Calculated properties

HISS+SOC predicts that cesium uranate (I4/mmm, #139) has a calculated band gap of 3.88 eV.
r²SCAN predicts that ZnPtF6 (R-3, #148) (using the NiPtF6 cell parameters) has a calculated band gap of 2.73 eV.
r²SCAN+rVV10 predicts that NiCu6 (C2/m) (+1.5% uniaxial strain along [010], other dimensions held) has a calculated band gap of 0.00 eV.
PBEsol gives MnCo2InN (P4/mmm) (remark: doubtful) a mean density of states in a window of roughly ±0.2 eV centred on EF of 1.183 states/eV per atom and a spin polarisation in the vicinity of the Fermi level of -43.21 %.
G0W0+BSE gives Zn2BiSbO6 (R-3, #148) a reflectivity at 589 nm of 15.13 % and a n(589 nm) of 2.273.
LDA gives K2Ga2As3 (P21/c, #14) (ε_[100] = +0.75%, uniaxial) a hole eff. mass (directional harmonic avg.) of 0.340 m0.
HSE06 predicts that Ca2CdZnSe4 (Amm2, #38) (remark: doubtful: it includes the strain energy of another functional's geometry) has a relative energy vs. I-42m ordering of 8.955 meV/atom.
r²SCAN gives Sr3MgFe2O9 (P-3m1, #164) (-4.5% (0001) biaxial strain, out-of-plane dimension fixed) a calculated min. direct gap of 1.057 eV.
PET-OMAD-S (machine-learned potential) gives Ti3VC2N2 (R-3m) a V/N of 9.3 Å³ per atom.
r²SCAN+D3(BJ) predicts that C32H30O8S2 (P-1) (at 1.5 GPa) (remark: doubtful: the cell isn't fully relaxed) has an effective mass of electrons of 3.98 m0.
MACE-MPA-0 (machine-learned potential) gives Ti5Mn4Cu (P4/mmm, #123) a c44 of 51.12 GPa, a Poisson's ratio (Voigt–Reuss–Hill average) of 0.324, a longitudinal wave speed cL in a polycrystal of 5.888 km s⁻¹, a vt (polycrystal) of 3.005 km s⁻¹ and a Debye temperature from elastic wave velocities of 421.7 K.
MACE-MPA-0 (machine-learned potential) gives anti-CdI2-type tantalum hemicarbide a V/N of 13.8 Å³ per atom. In the lab, it shows a volume of 13.77 Å³/atom (293 K, diffraction).
MACE-MPA-0 (machine-learned potential) predicts that Y6FeO12 (R-3) has a K0 of 131 GPa.
r²SCAN gives Rb2LaBiS4 (P2/m) a V/N of 29.8 Å³ per atom.
PBEsol predicts that AlMn (P4/mmm, #123) (+1.2% biaxial strain parallel to (001)) (remark: not the ground state) has a V/N of 12.5 Å³ per atom.
evGW0@r²SCAN predicts that LiTaS3 (Pnma, #62) (+3% (010) biaxial strain, out-of-plane dimension fixed) has a calculated band gap of 2.12 eV.
DD-r²SCANH predicts that C4H12F4O2Se2Sn2 (P-1, #2) has a calculated band gap of 6.46 eV.
GW (G₀W₀@r²SCAN) predicts that silver orthotellurate (R-3, #148) has a calculated band gap of 1.28 eV.
PBEsol gives TaNb9 (P4/mmm, #123) (+1% biaxial strain parallel to (001)) (remark: doubtful) an E_strain of 2.117 meV/atom.
r²SCAN gives Co3Ni3Cu (Cm, #8) a mean density of states in a window of roughly ±0.2 eV centred on EF of 0.886 states/eV per atom, a spin polarisation in the vicinity of the Fermi level of -68.34 % and a maximum spin magnetic moment on a single atom of 1.976 Bohr magnetons.
r²SCAN gives B5PAs3Sb (R3m) a calculated min. direct gap of 1.703 eV.
mBEEF gives Fe3Ni5 (P4/mmm, #123) (at p = 6 GPa) a net magnetic moment μ of 1.47 μ_B/atom.
HSE06 predicts that cesium hexafluorobromate (R-3m, #166) (ε_[0001] = -1.5%, uniaxial) has a calculated min. direct gap of 5.358 eV, an E_strain of 0.999 meV/atom and a uniaxial stress (tension positive) of -0.177 GPa.
PET-OMAD-S (machine-learned potential) gives In3Ga2BP6 (P3m1) (remark: without LO-TO splitting) a top zone-centre optical mode of 697 1/cm.